Simulation summary

| Formula | Symmetry | Functional | Result | experiment |
|---|---|---|---|---|
| Ca2 Ga1 O6 Sb1 | R-3, no. 148 | r2SCAN | average volume per atom 12 Å³/atom | - |
| Ga2Se3 | R-3m | r2SCAN+rVV10 | G-modulus 23 GPa; Young's modulus (Y) 58 GPa | Ga2Se3 (F-43m): Young's modulus 60.5 GPa (Berkovich nanoindentation) |